Calculated properties

- beta-SiC, -0.5% biaxial strain parallel to (001): DFT (PBEsol) lowest Γ-point phonon frequency excluding acoustic modes (imaginary reported as negative) 793.1 cm^-1
- tetragonal W2Ta [I4/mmm, No. 139]: PET-OMAD-S (machine-learned potential) Hill-averaged shear modulus GH 94.71 GPa, Hill-averaged Young's modulus 252.3 GPa, c11 379.2 GPa, c12 192.1 GPa, c13 189.0 GPa, c33 358.2 GPa
- C54-TiSi2: optB88-vdW density of states N(E) averaged over approximately EF ± 0.2 eV 0.376 states/eV per atom
- LiAlTe2 [I-42d]: DFT (PBEsol) computed energy gap 2.24 eV
- hexagonal Ti3Sb [P63/mmc, No. 194]: PET-OMat-S (machine-learned potential) E_f -0.35 eV atom⁻¹
- tetragonal BaO2 [I4/mmm], -2.4% biaxial strain in the (001) plane: SevenNet-0 (machine-learned potential) (remark: without LO-TO splitting) maximum zone-center phonon frequency (no LO-TO splitting) 858 cm^-1 [expt.: unstrained BaO2 (I4/mmm): highest zone-centre phonon = 843 cm⁻¹ (powder, Raman)]
- tetragonal TlCu2S2 [I4/mmm, No. 139]: PET-OMAD-S (machine-learned potential) Hill-averaged shear modulus GH 19.18 GPa, Hill-averaged Young's modulus 50.79 GPa, c11 89.24 GPa, c12 31.70 GPa, c13 34.95 GPa, c33 59.11 GPa
- fluorite-type PtAl2 [Fm-3m], at 1.5 GPa: DFT (r2SCAN) volume per atom 17.0 A^3/atom [expt.: PtAl2 (Fm-3m) at ambient pressure: volume = 17.20 Å³/atom (diffraction)]
- Si, P = 8 GPa: DFT (PBE) Hill-averaged shear modulus GH 64.52 GPa, Hill-averaged Young's modulus 164.5 GPa, c11 185.4 GPa, c12 89.55 GPa, c44 78.75 GPa [expt.: Si (Fd-3m): shear modulus = 66.6 GPa (isotropic aggregate from single-crystal data); Si (Fd-3m) at ambient pressure: C44 = 79.6 GPa (single crystal, 298 K, adiabatic); Si (diamond cubic, Fd-3m) at ambient pressure: Young's modulus = 179 GPa (298 K); Si (diamond structure, Fd-3m) at ambient pressure: C11 = 167.4 GPa (elastic wave velocity); Si (diamond, Fd-3m) at ambient pressure: C12 = 63.9 GPa (300 K)]
- NaN3 [R-3m]: SevenNet-l3i5 (machine-learned potential) (remark: without LO-TO splitting) maximum zone-center phonon frequency (no LO-TO splitting) 2190 cm^-1
- rock salt PbSe [Fm-3m, No. 225], +2.25% (001) biaxial strain, out-of-plane dimension fixed: WC (remark: doubtful: the gap is so narrow that the bands may be inverted) average electron effective mass 0.11 m0 [expt.: unstrained PbSe (Fm-3m): electron mass = 0.3 m_e (density-of-states)]
- orthorhombic Ta2CSi [Pmm2, No. 25]: MACE-MPA-0 (machine-learned potential) (remark: without LO-TO splitting) maximum zone-center phonon frequency (no LO-TO splitting) 386 cm^-1
- AlB2-type NbB2: DFT (r2SCAN) intrinsic resistivity at 300 K 9.8 uOhm cm [expt.: resistivity = 12 μΩ cm (C32, hexagonal)]
- fluorite CaF2, P = 20 GPa: DFT (LDA) hole effective mass (harmonic mean over directions) 1.550 m0
- Au, +3% biaxial strain parallel to (110): DFT (r2SCAN) density of states N(E) averaged over approximately EF ± 0.2 eV 0.272 states/eV per atom, average band velocity magnitude at EF 14.25 10⁵ m/s, Drude ħω_p (rms average over x, y and z) 9.047 eV, (ρλ)_avg over directions 8.643 10⁻¹⁶ Ω m², average of the two in-plane principal stresses (tension taken as positive) 4.637 GPa [expt.: unstrained Au (Fm-3m): plasma energy = 9 eV]
- Ga2AlSb3 [Imm2]: DFT (LDA) volume per atom 28.0 A^3/atom
- beta-cristobalite SiO2 [I-42d]: PET-OMAD-S (machine-learned potential) Hill-averaged shear modulus GH 29.38 GPa, Hill-averaged Young's modulus 61.09 GPa, c11 80.52 GPa, c12 -38.29 GPa, c13 13.30 GPa, c33 77.90 GPa [expt.: SiO2 (amorphous): Young's modulus = 69 GPa (298 K); SiO2 (amorphous, silica glass): shear modulus = 31.2 GPa]
- AgMo3 [P4/mmm]: DFT (PBEsol) (remark: without LO-TO splitting) maximum zone-center phonon frequency (no LO-TO splitting) 256 cm^-1
- rhombohedral TaMoC2 [R3m, No. 160]: PET-MAD-S 1.6 (machine-learned potential) E_f 0.09 eV atom⁻¹
- zinc blende Si0.5Ge0.5 [F-43m, No. 216], -0.8% biaxial strain parallel to (001): DFT (LDA) volume per atom 20.9 A^3/atom
- rock salt SrSe, [001]–[110] shear strain: +2.25%: DFT (PBEsol) bulk modulus B 46 GPa [expt.: unstrained SrSe (Fm-3m): bulk modulus = 46.7 GPa (298 K, isothermal)]
- L12 Au3Ag [Pm-3m, No. 221]: PET-OMAD-S (machine-learned potential) polycrystalline transverse sound velocity 1.284 km/s, Debye characteristic temperature from elastic data 169.0 K
- tetragonal AlTiN2 [I-42d, No. 122]: DFT (PBEsol) volume per atom 11.2 A^3/atom
- tetragonal Al3P2Sb [I-4m2, No. 119]: DFT (PBEsol) (remark: doubtful) average lattice thermal conductivity at 300 K 24.82 W/(m K), lattice thermal conductivity κ⊥ (normal to c) at 300 K 30.35 W/(m K), phonon thermal conductivity along the c-axis at 300 K 13.77 W/(m K), isotropic average of the lattice thermal conductivity tensor at 300 K in the absence of isotopic disorder 25.12 W/(m K)
- orthorhombic Mo2CSi [Pmm2, No. 25]: MACE-MPA-0 (machine-learned potential) (remark: doubtful: it relaxed to a cell whose proportions differ from the given one's by over 8%) Hill-averaged shear modulus GH 58.57 GPa, Hill-averaged Young's modulus 158.9 GPa, Poisson's ratio νH in the Hill approximation 0.357, longitudinal sound velocity vl (polycrystalline) 6.014 km/s, polycrystalline transverse sound velocity 2.837 km/s, Debye characteristic temperature from elastic data 401.9 K
- fluorite-type HgF2: PBE0@PBE computed minimum direct band gap 3.751 eV
- AlB2-type MoB2, P = 10 GPa: PET-OMAD-S (machine-learned potential) bulk modulus B 289 GPa [expt.: MoB2 (P6/mmm): bulk modulus = 317 GPa (powder, synchrotron XRD in a diamond anvil cell to 32.1 GPa)]
- A15 SnTa3: DFT (r2SCAN) volume per atom 18.6 A^3/atom [expt.: volume = 18.36 Å³/atom (diffraction)]
- trigonal ordered Mo0.5W0.5C [P-3m1, No. 164]: DFT (PBEsol) (remark: without LO-TO splitting) maximum zone-center phonon frequency (no LO-TO splitting) 715 cm^-1
- hexagonal MoP [P-6m2, No. 187], P = 6 GPa: DFT (PBEsol) c13 189.3 GPa, c33 557.9 GPa, c44 200.1 GPa, Poisson's ratio νH in the Hill approximation 0.254, longitudinal sound velocity vl (polycrystalline) 7.856 km/s, polycrystalline transverse sound velocity 4.511 km/s
- orthorhombic AlGaNP [Pmm2, No. 25]: PET-MAD-S 1.6 (machine-learned potential) (remark: without LO-TO splitting) maximum zone-center phonon frequency (no LO-TO splitting) 576 cm^-1
- rhombohedral MgGeN2 [R-3m, No. 166]: HSE06@PBE computed energy gap 3.61 eV [expt.: MgGeN2 (Pna21): band gap = 4.28 eV (film, optical transmittance)]